Cs3NiO2 (P42/mnm): theory against experiment

Lattice constant a
- calculated, r2SCAN: 6.565 Å
- expt.: 6.434 Å (298 K, powder X-ray diffraction)

Lattice constant c
- calculated, r2SCAN: 7.758 Å
- expt.: 8.084 Å (298 K, powder X-ray diffraction)